Calculated properties

Sn3O4 (P21/c), W substituting for Sn (6-fold site), 1 in 12
functional: HSE06
remark: doubtful: the moment doesn't fit the electron count, so bands are partly filled on this k-mesh
computed width of the largest electronic gap close to E_F: 1.016 eV
computed energy gap between occupied and unoccupied states: 0.000 eV
M_tot per cell: 1.5 μ_B
maximum local spin moment: 0.697 μ_B
measured: Sn3O4 (P21/c): band gap = 2.61 eV (nanostructure, diffuse reflectance)

monoclinic Cu2SiS3 (Cc), vanadium dopant on a Si site, 1 in 6
functional: HSE06
computed width of the largest electronic gap close to E_F: 0.956 eV
computed energy gap between occupied and unoccupied states: 0.704 eV
M_tot per cell: 1 μ_B
maximum local spin moment: 1.317 μ_B
measured: undoped Cu2SiS3 (Cc): band gap = 2.56 eV (powder)

Pb2SeTe (P2/m), S substituting for Se (site 2 of 2), 1 in 6
functional: MS0
remark: doubtful: the cells may differ in a second way, such as a distortion that only some of them made, so their differences needn't come from the stated change
computed width of the largest electronic gap close to E_F: 0.705 eV
measured: undoped PbSe0.5Te0.5 (alloy, Fm-3m): band gap = 0.3 eV (300 K, optical gap)

monoclinic PtGeS2Se (C2/m), neutral Ge-on-Se antisite defect, 30-atom cell
functional: HSE03
computed width of the largest electronic gap close to E_F: 1.493 eV
computed energy gap between occupied and unoccupied states: 1.493 eV

2H beta-CuCNS
functional: HISS
computed width of the largest electronic gap close to E_F: 4.031 eV
computed energy gap between occupied and unoccupied states: 4.031 eV
measured: band gap = 3.6 eV

orthorhombic In4NP3 (Pmm2), neutral P-on-N antisite defect, 32-atom cell
functional: LC-ωPBE+SOC
computed width of the largest electronic gap close to E_F: 5.172 eV
computed energy gap between occupied and unoccupied states: 5.172 eV

triclinic CuGeF6 (P-1), neutral Cu vacancy defect, 32-atom cell
functional: HSE06
computed width of the largest electronic gap close to E_F: 3.171 eV
computed energy gap between occupied and unoccupied states: 0.049 eV
M_tot per cell: 5 μ_B
maximum local spin moment: 1.316 μ_B

AgInTe2 (I-42d), Se substituting for Te, 1 in 16
functional: HSE06
computed width of the largest electronic gap close to E_F: 0.970 eV
computed energy gap between occupied and unoccupied states: 0.970 eV
measured: undoped AgInTe2 (I-42d): band gap = 1.0 eV (bulk)

orthorhombic MgHOF (Pnma), N dopant on an O site, 1 in 8
functional: HSE06
computed width of the largest electronic gap close to E_F: 2.892 eV
computed energy gap between occupied and unoccupied states: 2.892 eV
M_tot per cell: 1 μ_B
maximum local spin moment: 0.588 μ_B

monoclinic HgZn2SSe2 (Pm)
functional: HSE06
computed width of the largest electronic gap close to E_F: 1.280 eV
computed energy gap between occupied and unoccupied states: 1.280 eV

cubic strontium hexafluorotitanate (Fm-3m), Bi dopant on a Ti site, 1 in 4
functional: PBEsol0
computed width of the largest electronic gap close to E_F: 2.879 eV
computed energy gap between occupied and unoccupied states: 2.265 eV
M_tot per cell: 1 μ_B
maximum local spin moment: 0.256 μ_B

Ca2Nb2O7 (Fd-3m), Pt substituting for Nb, 1 in 8
functional: RS-DDH
computed width of the largest electronic gap close to E_F: 2.586 eV
computed energy gap between occupied and unoccupied states: 0.064 eV
M_tot per cell: 1 μ_B
maximum local spin moment: 0.207 μ_B
measured: undoped Ca2Nb2O7 (phase not stated): band gap = 4.3 eV (powder)

Cs3IrF6 (C2/m)
functional: HSE06
computed width of the largest electronic gap close to E_F: 4.497 eV
computed energy gap between occupied and unoccupied states: 4.497 eV

monoclinic Ge7Si3 (Cm)
functional: EV93
computed width of the largest electronic gap close to E_F: 0.789 eV
computed energy gap between occupied and unoccupied states: 0.789 eV

rhombohedral K3Au3As2 (R-3m)
functional: sX-LDA
computed width of the largest electronic gap close to E_F: 1.504 eV
computed energy gap between occupied and unoccupied states: 1.504 eV

rhombohedral Al7NAs6 (R3), neutral As self-interstitial, 42-atom cell
functional: revM06
computed width of the largest electronic gap close to E_F: 1.713 eV
computed energy gap between occupied and unoccupied states: 1.713 eV
M_tot per cell: 1 μ_B
maximum local spin moment: 0.147 μ_B

akimotoite (magnesium metasilicate) (R-3), Au dopant on a Si site, 25% Au
functional: HSE06
computed width of the largest electronic gap close to E_F: 2.194 eV
computed energy gap between occupied and unoccupied states: 1.970 eV
M_tot per cell: 1 μ_B
maximum local spin moment: 0.394 μ_B
measured: undoped MgSiO3 (enstatite, Pbca): band gap = 8.8 eV (300 K, normal-incidence specular reflectance)

trigonal CdZn2Se3 (P3m1), Al dopant on a Zn site (site 1 of 2), 1 in 8
functional: PBEsol
computed width of the largest electronic gap close to E_F: 0.582 eV
computed energy gap between occupied and unoccupied states: 0.000 eV

orthorhombic Ga8P7As (Fmm2), neutral P vacancy defect (site 2 of 3), 32-atom cell
functional: LDA
computed width of the largest electronic gap close to E_F: 0.638 eV
computed energy gap between occupied and unoccupied states: 0.000 eV

rhombohedral Sr3Sc4O9 (R3)
functional: RS-DDH
computed width of the largest electronic gap close to E_F: 5.795 eV
computed energy gap between occupied and unoccupied states: 5.795 eV

LiNi2IO6 (R3), neutral O vacancy (4-fold site), 40-atom cell
functional: HISS
computed width of the largest electronic gap close to E_F: 1.698 eV
computed energy gap between occupied and unoccupied states: 1.698 eV
M_tot per cell: 0.000 μ_B
maximum local spin moment: 1.732 μ_B

monoclinic Ga6PAs3Sb2 (C2)
functional: DD-RSH-CAM
computed width of the largest electronic gap close to E_F: 0.943 eV
computed energy gap between occupied and unoccupied states: 0.943 eV

monoclinic Cd9Hg6TeSe14 (Cm)
functional: HSEsol
computed width of the largest electronic gap close to E_F: 0.622 eV
computed energy gap between occupied and unoccupied states: 0.622 eV

monoclinic NaLaNiWO6 (P21/m)
functional: PBEsol0
computed width of the largest electronic gap close to E_F: 4.747 eV
computed energy gap between occupied and unoccupied states: 4.747 eV
maximum local spin moment: 1.734 μ_B

rhombohedral Ga2AlAs3 (R3), neutral As vacancy defect (site 2 of 4), 48-atom cell
functional: HSE06
computed width of the largest electronic gap close to E_F: 0.865 eV
computed energy gap between occupied and unoccupied states: 0.000 eV

monoclinic Li8TeSe3O16 (P2)
functional: RS-DDH
computed width of the largest electronic gap close to E_F: 5.404 eV
computed energy gap between occupied and unoccupied states: 5.404 eV

black zinc diphosphide, Bi dopant on a Zn site (site 1 of 2), 1 in 16
functional: r2SCAN
computed width of the largest electronic gap close to E_F: 0.373 eV
computed energy gap between occupied and unoccupied states: 0.000 eV
measured: undoped ZnP2 (P21/c): band gap = 1.6 eV (a direct gap, at an unstated temperature, from exciton absorption spectra)

monoclinic Cd4GeSiO8 (P2/m), neutral O vacancy defect (next to 1 Si), 28-atom cell
functional: HSE06
computed width of the largest electronic gap close to E_F: 1.126 eV
computed energy gap between occupied and unoccupied states: 0.632 eV

AgBiCr2O8 (I-4), Mo substituting for Cr (site 1 of 2), 1 in 8
functional: DD-r2SCANH
computed width of the largest electronic gap close to E_F: 2.612 eV
computed energy gap between occupied and unoccupied states: 2.612 eV

orthorhombic Cd2GeAs4 (Pnma), Li dopant on a Cd site, 1 in 8
functional: HSE06
remark: doubtful: the k-points may have missed a band edge, or a crossing of bands
computed width of the largest electronic gap close to E_F: 0.697 eV

monoclinic Ba4Au2AsP (P2/m), S dopant on a P site, 1 in 4
functional: HSE06
computed width of the largest electronic gap close to E_F: 1.048 eV
computed energy gap between occupied and unoccupied states: 0.000 eV

rhombohedral BeCdZn2S4 (R3m)
functional: revM06
computed width of the largest electronic gap close to E_F: 4.405 eV
computed energy gap between occupied and unoccupied states: 4.405 eV